HSEsol predicts that MnO₇Sb₂Zn (C2, No. 5) has a highest spin moment of any atom of 4.570 μB.
DFT-PBEsol predicts that Mn2SSe (R-3m) (+4.5% biaxial strain in the (0001) plane) has a highest spin moment of any atom of 3.982 μB and a mean in-plane normal stress in the tension-positive convention of 5.504 GPa.
DFT-PBE predicts that Y5Co4Si6 (Immm) has a highest spin moment of any atom of 0.000 μB.
DFT-PBEsol gives 4H-Ba₀.₅Sr₀.₅MnO₃ (under biaxial strain of +2% in the (0001) plane) (remark: not the ground state) a highest spin moment of any atom of 2.649 μB, an E_strain of 7.786 meV atom⁻¹ and a mean in-plane normal stress in the tension-positive convention of 5.186 GPa.
HSEsol gives a sheet of Cl₂NiO₂Sn (uniaxial strain of +1.5% parallel to the shortest primitive vector) a highest spin moment of any atom of 1.664 μB.
PBE+U predicts that LiMn₂O₈V₃ (C2/m, No. 12) has a highest spin moment of any atom of 4.550 μB.
TPSS predicts that Cd₆Mo (Fm3̄m, No. 225) has a highest spin moment of any atom of 0.199 μB.
DFT-r2SCAN gives Co₂Cs₄K₂O₅ (C2/m, No. 12) a highest spin moment of any atom of 2.450 μB.
DFT (LDA) predicts that B2 MnPt (Pm-3m) (remark: not the ground state) has a highest spin moment of any atom of 3.578 μB. In experiments on MnPt (ordered), the ordered moment is 4.3 μB (for Mn, neutron diffraction).
DFT (LDA) gives HfO₈Ti₂V (P2, No. 3) (+1% [010] uniaxial strain) a highest spin moment of any atom of 0.786 μB, an E_strain of 0.549 meV atom⁻¹ and a uniaxial stress σ (positive in tension) of 1.592 GPa.
DFT (LDA) predicts that HgMnTe₂ (P4̄m2, No. 115) has a highest spin moment of any atom of 3.915 μB.
DFT-r2SCAN gives CrLaO₃ (R3̄c, No. 167) a highest spin moment of any atom of 2.709 μB. In the lab, CrLaO3 (Pnma) shows an ordered moment of 2.49 μB (powder, for Cr, neutron diffraction).